Computed values

tetragonal Zr2Ag3 (110) surface (I4/mmm), 7.1 Å slab by HSE03 -> calculated band-gap energy 0.00 eV
orthorhombic MgLaNO (100) surface (Pca21), 5.7 Å slab by r2SCAN+D3(BJ)-ATM -> calculated band-gap energy 1.94 eV
hexagonal EuCdPb (11-20) surface (P63mc), 10.0 Å slab by HSE06 -> calculated band-gap energy 0.00 eV
tetragonal CdTe (101) surface (P42/mnm), 11.9 Å slab by HSE06 -> calculated band-gap energy 2.23 eV; vs measured: bulk CdTe (F-43m): band gap = 1.45 eV (bulk)
CaGeO3 perovskite (100) surface (Pnma), 10.6 Å slab by PBEsol -> calculated band-gap energy 1.87 eV
monoclinic RbHgF2Br (110) surface (P21/m), 11.7 Å slab by r2SCAN -> calculated band-gap energy 2.90 eV
tetragonal Co4PtNi4 (110) surface (I4/mmm), 15.9 Å slab by PBEsol -> calculated band-gap energy 0.00 eV
monoclinic FePt2Ni6 (100) surface (C2/m), 7.7 Å slab by PBEsol -> calculated band-gap energy 0.00 eV
C40 TaSi2 (P6422), (11-20) surface, 7.9 Å film by HSE06 -> calculated band-gap energy 0.00 eV; vs measured: bulk TaSi2 (P6422): band gap = 0 eV (a metal, no gap)
Cd3ZnS2Se2 (Amm2), (010) surface, 5.3 Å film by HSE06 -> calculated band-gap energy 1.96 eV
Au3Cu (Pmmm), (110) surface, 4.1 Å film by PBEsol -> calculated band-gap energy 0.00 eV; vs measured: bulk Au3Cu (ordered L1_2, Pm-3m): band gap = 0 eV (metallic, no gap)
monoclinic Hg6Cd2SeS3Te4 (Pm) by HSE03 -> calculated band-gap energy 0.00 eV
trigonal BeZn2SeTe2 (P3m1) by HSE06 -> calculated band-gap energy 1.82 eV
tetragonal Ca3CuN2O (P4/mmm) by PBEsol -> calculated band-gap energy 0.00 eV
monoclinic Al4Te3S3 (Cm) by PBE0 -> calculated band-gap energy 3.88 eV
tetragonal Ba2HfSe4 (100) surface (I4/mmm), 12.8 Å slab by PBEsol -> calculated band-gap energy 0.70 eV
tetragonal SrMgZn (100) surface (P4/nmm), 9.0 Å slab by HSE03 -> calculated band-gap energy 0.00 eV
cubic Rb2LaOsO6 (110) surface (Fm-3m), 6.0 Å slab by HSE12s -> calculated band-gap energy 0.00 eV
rhombohedral LuY2FeCo8 (R3m) by N12 -> calculated band-gap energy 0.00 eV
tetragonal LaVO4 (100) surface (P4/nbm), 8.6 Å slab by HISS -> calculated band-gap energy 5.20 eV; vs measured: LaVO4 (P21/c): optical gap = 3.4 eV (roughly, from a Tauc plot that assumes an indirect gap, at room temperature, by diffuse reflectance, on a polycrystal)
cubic WCrFeAl (F-43m) by HSEsol -> calculated band-gap energy 0.00 eV
orthorhombic Ti2CrCN2 (Immm) by r2SCAN+rVV10 -> calculated band-gap energy 0.00 eV
W3Te4, (10-11) film, about 14 Å thick, with S for the outermost Te by rev-vdW-DF2 -> calculated band-gap energy 0.00 eV
hexagonal Mg2NiSi (10-10) surface (P63/mmc), 7.1 Å slab by HSE06 -> calculated band-gap energy 0.00 eV
hexagonal Ni3Fe (0001) surface (P63/mmc), 8.0 Å slab by HSE06 -> calculated band-gap energy 0.00 eV
RhPdZnGa, (110)-oriented film, ca. 8 Å thick, outermost gallium exchanged for tin by HSE06 -> calculated band-gap energy 0.00 eV
cubic Ca2RuH6 (111) surface (Fm-3m), 8.2 Å slab by HSE06 -> calculated band-gap energy 3.90 eV
tetragonal Zr3Fe2Rh (101) surface (P4/mmm), 12.0 Å slab by r2SCAN+rVV10 -> calculated band-gap energy 0.00 eV
tetragonal CaNi4Sn2 (101) surface (I4/mcm), 13.6 Å slab by HSEsol -> calculated band-gap energy 0.00 eV
orthorhombic Ag2ZnF5 (Cmcm) by PBEsol -> calculated band-gap energy 0.00 eV
tetragonal LiLuS2 (I41/amd) by PBEsol -> calculated band-gap energy 1.72 eV
ScCuOS (R-3m), (11-20) surface, 5.4 Å film by r2SCAN+rVV10 -> calculated band-gap energy 1.02 eV